r2SCAN run on monoclinic Ag₂Si₂O₅ (space group Pc, #7) finished: volume per atom = 14.1 Å^3/atom
r2SCAN run on trigonal NaGeSiH (space group P3m1, #156) finished: volume per atom = 17.8 Å^3/atom
r2SCAN run on NaCl-type TlBr finished: volume per atom = 37.3 Å^3/atom; vs observed: TlBr (Pm-3m): volume 31.52 Å³/atom (diffraction)
r2SCAN run on cubic CdNi₄La (space group F4̄3m, #216) finished: volume per atom = 15.1 Å^3/atom